wurtzite HgSe in P63mc, (11-20) surface, 4.4 Å film by r²SCAN => mean distance to the nearest neighbour 2.560 Å, distance between the film's outermost nuclei 2.599 Å, shortest distance between two atoms 2.560 Å
orthorhombic NbW2Mo2 in Fmm2, #42 by PET-OMat-S (machine-learned potential) => volume 16.4 Å³/atom
rhombohedral ordered Mg0.5Zn0.5O(11-20) surface in R-3m, #166, film thickness 7.6 Å by MACE-MPA-0+D3(BJ) (machine-learned potential) => surface energy 2.20 J/m2
Ge-I(1 1 1) surface, H-terminated 6.6 Å slab by LDA => calculated band gap 0.90 eV
VMnN in I41md, (110) surface, 5.6 Å film by PBE => mean distance to the nearest neighbour 1.858 Å, distance between the film's outermost nuclei 4.328 Å, shortest distance between two atoms 1.788 Å
orthorhombic AlBN2(0 1 0) surface in Pmc2_1, #26, film thickness 20.1 Å by PBE => surface energy 2.72 J/m2
orthorhombic ScTaGe4 in F222, #22 by RPBE (remark: doubtful: it includes the strain energy of another functional's geometry) => energy of formation -0.26 eV/atom
trigonal HfO2 in P-3m1, #164, neutral oxygen monovacancy (V(O)), 27-atom cell, O-rich growth conditions by r²SCAN+D3(BJ) => defect formation energy 7.41 eV
monoclinic CdHfRe2Fe2 in Pm, #6 by r²SCAN => density of states within about 0.4 eV of the Fermi level 0.710 states/eV per atom, spin polarisation near the Fermi level 2.05 %, largest spin moment on one atom 2.410 μB
Heusler FeCo2Ge(1 1 0) surface in Fm-3m, #225, film thickness 8.0 Å by PBEsol => work function 4.84 eV
monoclinic YTaO4 in P2_1, #4 by PBEsol => volume 11.7 Å³/atom; vs measured: YTaO4 (P2/c): volume = 12.25 Å³/atom (diffraction)
tetragonal Ca3H2I4(1 0 0) surface in I4/mmm, #139, film thickness 13.4 Å by PBEsol => electron affinity 3.65 eV
orthorhombic Mo2C in Pbcn, #60 by PBEsol => density of states within about 0.4 eV of the Fermi level 0.581 states/eV per atom
rhombohedral Bi2SeTe2 in R3m, #160, free-standing 2D crystal, 2-layer slab by r²SCAN+D3(BJ) (remark: doubtful) => electron affinity 5.05 eV
TiMoCo2Si2 in Pmn21 by revPBE (remark: doubtful: it includes the strain energy of another functional's geometry) => energy of formation -0.65 eV/atom
trigonal ordered Al0.5Ga0.5N(11-20) surface in P3m1, #156, film thickness 4.7 Å by PBE0@PBE => ionization energy 6.70 eV
GaAl3N4 in R-3m, (11-20) surface, 7.3 Å film by PBE => ionization energy 4.56 eV
monoclinic ordered Mg0.75Zn0.25Se0.75S0.25 in Cm, #8 by r²SCAN => volume 24.4 Å³/atom
tetragonal Li4NH(1 1 0) surface in I4_1/a, #88, film thickness 6.8 Å by r²SCAN => surface energy 0.85 J/m2
rock-salt ZrN in Fm-3m, (001) surface, 13.7 Å film by BLYP (remark: doubtful: it includes the strain energy of another functional's geometry) => surface energy 1.02 J/m2
trigonal AuCuSn2(11-20) surface in P-3m1, #164, film thickness 8.5 Å by PBE => work function 4.56 eV
β-InSe in P63/mmc, sheet, 1 layer by LDA => ionization energy 6.20 eV
cubic PdAs2 in Pa-3, #205, tin-for-arsenic substitution (Sn(As)), 1 out of 16 by PET-OMAD-S (machine-learned potential) => substitution energy 0.34 eV
monoclinic TiVP2S6 in C2, #5, free-standing 2D crystal, 2-layer slab by PBE+D3(BJ) (remark: doubtful) => cleavage energy 0.44 J/m2
tetragonal TiV4Si3(1 0 1) surface in I4/mcm, #140, film thickness 8.5 Å by PBE => work function 4.21 eV
orthorhombic FeCoNi in Imm2, #44 by PBE => volume 11.2 Å³/atom
tetragonal RbMnSb(1 0 0) surface in P4/nmm, #129, film thickness 4.6 Å by PBEsol (remark: not the ground state) => net moment 1.32 μB/atom
trigonal ordered Ga0.5Al0.5BN2 in P3m1, #156 by LDA => volume 8.2 Å³/atom
trigonal Ge2Sn(11-20) surface in P-3m1, #164, H-terminated 4.2 Å slab by PBEsol => ionization energy 4.91 eV
tetragonal Cu3Ag in P4/mmm, #123, gold-for-copper substitution (Au(Cu)) (site 1 of 2), 8.33% Au-doped, under -2% (001) epitaxial strain by PBEsol => density of states within about 0.4 eV of the Fermi level 0.278 states/eV per atom
Sn3GeSi8 in P1 by PBE => hole mass (harmonic mean over directions) 0.153 m_e
rhombohedral AgSnTeSe in R3m, #160 by MACE-MPA-0 (machine-learned potential) (remark: without LO-TO splitting) => top optical phonon 135 cm-1